Simulation summary

When NaAsSe2 (Cc) is calculated with rev-vdW-DF2, the V/N is 26.0 A^3/atom. Experiment gives NaAsSe2 (Pc) a volume of 25.47 Å³/atom (100 K, diffraction).

We ran r2SCAN on LaCo2B2C (I4/mmm) (spin-restricted) and found that its V/N is 11.5 A^3/atom.

When LiMn8Ge3 (Cmcm) is calculated with r2SCAN, the V/N is 14.0 A^3/atom.

When Sr2CoO3F (C222_1) is calculated with r2SCAN, the V/N is 13.7 A^3/atom.

We ran r2SCAN on Zr3Rh (Cmcm) and found that its V/N is 20.9 A^3/atom.

We ran r2SCAN on Li2EuN2 (P-3m1) and found that its V/N is 11.8 A^3/atom.

We ran PBE on SmThAs2S2 (P4mm) and found that its V/N is 22.3 A^3/atom.

We ran r²SCAN+rVV10 on GdYS3 (Cmcm) and found that its V/N is 22.9 A^3/atom.

We ran r2SCAN on Ag2CoF6 (Pc) and found that its V/N is 14.3 A^3/atom.

When HgCdO2 (Cm) is calculated with r2SCAN, the V/N is 15.7 A^3/atom. Experimentally, HgCdO2 (C2/m) has a volume of 15.04 Å³/atom (diffraction).

When Ge3SiO8 (Cmmm) is calculated with r2SCAN, the V/N is 8.9 A^3/atom.

We ran PBE on Cs4CrS4 (I-43m) and found that its V/N is 66.1 A^3/atom.

We ran r2SCAN on FeNiBe4 (P4/mmm) and found that its V/N is 8.7 A^3/atom.

We ran r2SCAN on Li3(CO3)F (P6_3mc) and found that its V/N is 9.5 A^3/atom.

When Rb5Pb2Cr4O8 (Cm) is calculated with r²SCAN+rVV10, the V/N is 23.2 A^3/atom.

We ran r2SCAN on LaPt2Si (Amm2) and found that its V/N is 20.0 A^3/atom.

When Gd2Os5Ga9 (I4/mmm) is calculated with r2SCAN, the V/N is 15.9 A^3/atom.

We ran r2SCAN on Ca2Rh2Bi (C2/c) and found that its V/N is 22.7 A^3/atom.

We ran r²SCAN+rVV10 on LaLuOSe2 (P21/m) and found that its V/N is 23.7 A^3/atom.

When NaGd2AsS2 (P-3m1) is calculated with PBE, the V/N is 24.3 A^3/atom.

We ran r²SCAN+rVV10 on boron oxide (Cm) and found that its V/N is 9.7 A^3/atom. Experiment gives B2O3 (P3121) a volume of 9.05 Å³/atom (diffraction).

We ran r²SCAN+U+rVV10 on KNaMn2O4 (P2_1/m) and found that its V/N is 12.3 A^3/atom.

We ran PBE on Ca3Cu2O4Br2 (I4/mmm) and found that its V/N is 17.7 A^3/atom.

We ran r2SCAN on BaBiF6 (C2) and found that its V/N is 15.7 A^3/atom.

We ran r²SCAN+rVV10 on Na3GdCl6 (R-3) and found that its V/N is 26.2 A^3/atom.

When hexagonal GST (P-3m1) is calculated with r²SCAN+rVV10, the V/N is 30.8 A^3/atom.

We ran r²SCAN+U on Cs2Al2U3O13 (R-3m) and found that its V/N is 17.4 A^3/atom.

When GdLuO3 (Pnma) is calculated with PBE, the V/N is 14.1 A^3/atom.

We ran r2SCAN on BaCd2Ge2 (I4/mmm) and found that its V/N is 25.1 A^3/atom. Experimentally, BaCd2Ge2 (I4/mmm) has a volume of 25.03 Å³/atom (298 K, diffraction).

We ran r2SCAN on Ba3MgO4 (P2_1/m) and found that its V/N is 18.0 A^3/atom.

We ran r²SCAN+rVV10 on LiGa2Br6Cl (P2_1) and found that its V/N is 33.2 A^3/atom.

When BiTeClO2(TeO3) (Cm) is calculated with r²SCAN+rVV10, the V/N is 18.0 A^3/atom.